DFT results

effective-mass theory with HSE06 parameters and dopant level run on germanium-doped GaAs with a dopant concentration of 1×10¹³ cm⁻³ under an applied strain of +0.4% (remark: the next with an even envelope) finished: separation from the next energy level = 17.2 meV
DFT-r2SCAN run on Li2CaMgF6 in Iba2 finished: mean atomic volume = 11.4 A^3/atom
VASP (mBJ) run on Ga2AsP (1 µm, 1e15 cm⁻³ doping) (remark: an upper limit) finished: log10 tunneling leakage at breakdown = -20 A/cm²
DFT-r2SCAN run on cesium gadolinium oxide (Cs3GdO3) in C2/m finished: D_calc = 5.23 g/cm3, decomposition energy ΔEd (compound minus competing phases) = 35 meV per atom, E_coh per atom = 4.14 eV/atom
r2SCAN+rVV10 run on cerium zirconium antimonide (CeZr2Sb) in Cmcm finished: D_calc = 6.92 g/cm3, E_coh per atom = 5.47 eV/atom, density of states at the Fermi level = 0.585 per eV per atom
DFT-PBE run on Heusler Ni2ZrGa in Fm-3m finished: mean atomic volume = 14.3 A^3/atom [experimental value: volume 14.21 Å³/atom (diffraction)]
DFT-HSE06 run on cesium gold hydride (Cs4AuH3) in Im-3m finished: computed direct band gap = 2.15 eV
DFT-r2SCAN run on barium palladium silicide (BaPd2Si) in Cmcm, (010) facet finished: surface formation energy = 0.79 J m-2
DFT-r2SCAN run on tungsten boride (W3B) in Cmcm, (170) facet finished: work function φ = 4.89 eV
DFT-HSE06 run on CaSiSe3 in C2/c finished: computed bandgap = 2.55 eV
DFT-r2SCAN run on actinium gallium silicide (AcGaSi) in Cmcm, (110) facet finished: surface formation energy = 0.92 J m-2
DFT-HSE06 run on LuOI in P4/nmm finished: computed direct band gap = 4.60 eV
Our DFT code (PBEsol) run on GaN: GaN with 1 C, 1 Mg and 1 H added, and 1 Ga and 1 N removed, in charge state −1, structure 4cb7c2 finished: energy change from the start = -0.63 eV
DFT-r2SCAN run on iridium zinc boride (Ir2ZnB) in P63/mmc finished: magnetization M = 0.00 μB/atom
DFT-r2SCAN run on palladium sulfide (Pd4S) in P-421c finished: D_calc = 10.21 g/cm3, decomposition energy ΔEd (compound minus competing phases) = -2 meV per atom, E_coh per atom = 4.09 eV/atom, density of states at the Fermi level = 0.49 per eV per atom [experimental value: density 10.27 g/cm³ (single crystal, 298 K)]
r2SCAN+rVV10 with independent particles and HSE06's gap run on ordered Mg0.25Cd0.75Cl2 in R-3m, gap: HSE06, wavelength: 589, thickness: 500 finished: ion-clamped dielectric constant within the independent-particle approximation (IPA) = 3.28
Our DFT code (PBE) run on Au/GaP(110) interface with its 3-plane Si interlayer terminated by H on the Au side finished: electron injection barrier = 1.65 eV, log10 of the gap-state density at midgap = 12.27 per eV and cm², work of separation per unit area = 0.140 J m-2
Our DFT code (PBE-D4) run on Na-[Ga]-CHA zeolite with 0 Ge finished: Eb(N2) = 34.2 kJ/mol, Eb(CO2) = 51.9 kJ/mol, largest free sphere diameter = 3.4 angstrom
DFT-PBE run on ZrP in Fm-3m finished: ΔEf = -1.38 eV/atom
DFT-PBE run on Th2Rh2In intermetallic in P4/mbm finished: mean atomic volume = 23.1 A^3/atom
DFT-PBE run on BaCe2Rh6 intermetallic in P-3m1, (0001) facet, alternative slab cut finished: surface formation energy = 0.70 J m-2
r2SCAN+rVV10 run on CsPd3Bi2 intermetallic in I4mm finished: magnetization M = 0.00 μB/atom
VASP (PBE) run on C point defect in the Al14Ga18In4N36 host finished: defect energy level relative to the valence band maximum = 0.5481 eV, hole-capture barrier energy = 0.0372 eV, temperature of the DLTS peak maximum = 233 K, photoluminescence (PL) transition energy = 2.55 eV
Our DFT code (PBEsol) run on Si: silicon with 1 B and 1 F added, and 3 Si removed, in charge state −1, structure 3bc032 finished: energy change from the start = -0.13 eV
DFT-r2SCAN run on nickel boride (Ni3B) in I-4 finished: D_calc = 8.57 g/cm3, decomposition energy ΔEd (compound minus competing phases) = 40 meV per atom, E_coh per atom = 5.22 eV/atom, density of states at the Fermi level = 0.67 per eV per atom [experimental value: Ni3B (Pnma): density 8.17 g/cm³ (298 K)]
DFT-PBEsol run on Ir7Al intermetallic in Fm-3m finished: magnetization M = 0.00 μB/atom
DFT-r2SCAN run on Dy3Ni6Ga2 in Im-3m, interstitial H (remark: 4f moments left out) finished: single-atom hydrogen binding energy in the host = 1.12 eV, volume occupied by a single inserted H atom = -2.4 Å^3, total magnetic moment of the cell with one extra H atom relative to the pristine cell = 0.00 μ_B
DFT-r2SCAN run on titanium mercury nitride (Ti2Hg2N) in P-3m1 finished: magnetization M = 0.00 μB/atom
DFT-r2SCAN run on hole-doped Cl/Si6/H (ε = +1.5%, p = 2.4×10¹³ cm⁻²) finished: band gap change due to the Stark effect = -54 meV, gate voltage = -3.11 V, capacitance-equivalent oxide thickness = 1.53 nm
DFT-PBEsol run on 12-monolayer aluminum nitride film sandwiched between TaC and −2%-strained GaN with indium in channel plane 2 (remark: planes in order from the GaN) finished: two-dimensional carrier density n2D = 20.0 10¹²/cm², avg. barrier height = 2.11 eV, smallest buckling of any nitride plane = 0.59 angstrom, 2D electron gas depth = 3.61 angstrom, intersubband energy separation ΔE = 1.03 eV
DFT-PBEsol run on AmO in Fm-3m finished: energy to promote an f electron to empty band states (Hubbard-I limit) = 3.7 eV
DFT-r2SCAN run on manganese rhodium phosphide (MnRhP) in P-62m finished: D_calc = 7.82 g/cm3, E_coh per atom = 4.76 eV/atom